compound & symmetry & system & measured & method & remark & top zone-centre optical mode [cm^-1] \\
\hline
In2PdNi3 & P-6m2 & - & - & GGA-PBEsol & without LO-TO splitting & 286 \\
rock salt calcium sulphide & - & biaxial ε∥ = -0.8%, (111) plane & unstrained CaS (Fm-3m): highest zone-centre phonon = 229 cm⁻¹ (single crystal, infrared reflection) & GGA-PBEsol & without LO-TO splitting & 237 \\
Al2CuRh & Fm-3m & - & - & PET-OMAD-S (machine-learned potential) & without LO-TO splitting & 307 \\
ZnLa & Pm-3m & P = 4 GPa & - & PET-OMAD-S (machine-learned potential) & without LO-TO splitting & 137 \\
AlScYN3 & P3m1 & - & - & GGA-PBEsol & without LO-TO splitting & 660 \\
RhNiAl2 & P4/mmm & - & - & GGA-PBE & without LO-TO splitting & 385 \\
cristobalite-type BPO4 & I-4 & - & - & GGA-PBEsol & without LO-TO splitting & 1098 \\
RuCuTi2 & P4/mmm & on the lattice of RuCuAl2 & - & MACE-MPA-0 (machine-learned potential) & without LO-TO splitting & 307 \\
cuprite (dicopper oxide) & - & biaxial ε∥ = -1%, (001) plane & unstrained Cu2O (cuprite, Pn-3m): highest zone-centre phonon = 605 cm⁻¹ (single crystal, infrared reflectance with Kramers-Kronig transformation) & GGA-PBEsol & without LO-TO splitting & 664 \\
calcite lutetium orthoborate & R-3c & - & - & GGA-PBEsol & without LO-TO splitting & 1230 \\
AgLa & Pm-3m & - & - & PET-MAD-S 1.6 (machine-learned potential) & without LO-TO splitting & 91 \\
K4CdSb2 & R-3m & - & - & LDA & without LO-TO splitting & 227 \\
NbVCN & Pmm2 & - & - & MACE-MPA-0 (machine-learned potential) & without LO-TO splitting & 530 \\
MoVC & R3m & - & - & SevenNet-l3i5 (machine-learned potential) & without LO-TO splitting & 612 \\
SnPdMgAg & F-43m & keeping the LiMgPdSn lattice & - & LDA & without LO-TO splitting & 252 \\
Na2PbO2 (sodium plumbite) & I4/mmm & - & - & SevenNet-l3i5 (machine-learned potential) & without LO-TO splitting & 438 \\
SiC & P3m1 & - & SiC (3-layer polytype, F-43m): highest zone-centre phonon = 795 cm⁻¹ (Raman) & GGA-PBEsol & without LO-TO splitting & 920 \\
GaCa & Cmcm & - & - & PET-OMAD-S (machine-learned potential) & without LO-TO splitting & 210 \\
Nb2VHfN4 & P-6m2 & - & - & PET-MAD-S 1.6 (machine-learned potential) & without LO-TO splitting & 679 \\
Zn4S3Se & P-43m & - & - & GGA-PBEsol & without LO-TO splitting & 310 \\
Nb2TiN3 & P-6m2 & - & - & MACE-MPA-0 (machine-learned potential) & without LO-TO splitting & 564 \\
Cd2MgTe3 & I-4m2 & - & - & GGA-PBEsol & without LO-TO splitting & 261 \\
AuCu3-type Ga3Sc & - & - & - & GGA-PBEsol & without LO-TO splitting & 255 \\
L12 Pt3Zn & - & - & - & GGA-PBEsol & without LO-TO splitting & 199 \\
SrS (strontium sulphide) & Fm-3m & keeping the CaS lattice & unstrained SrS (NaCl type, Fm-3m): zone-centre TO phonon = 194 cm⁻¹ & GGA-PBEsol & without LO-TO splitting & 255 \\
PtLi & P-6m2 & - & - & GGA-PBEsol & without LO-TO splitting & 442 \\
ScV & Pm-3m & - & - & GGA-PBEsol & not the ground state; without LO-TO splitting & 242 \\
SiTi3N2 & Amm2 & - & - & GGA-PBEsol & without LO-TO splitting & 688 \\
HgH2 (mercury(II) hydride) & P42/mnm & - & - & GGA-PBEsol & without LO-TO splitting & 1872 \\
PtRuTiSi2 & I-4m2 & keeping the ZrRuPtSi2 lattice & - & r²SCAN & without LO-TO splitting & 541 \\
WZrN & P4/nmm & - & - & PET-MAD-S 1.6 (machine-learned potential) & without LO-TO splitting & 425 \\
NbVCB & P3m1 & - & - & PET-MAD-S 1.6 (machine-learned potential) & without LO-TO splitting & 691 \\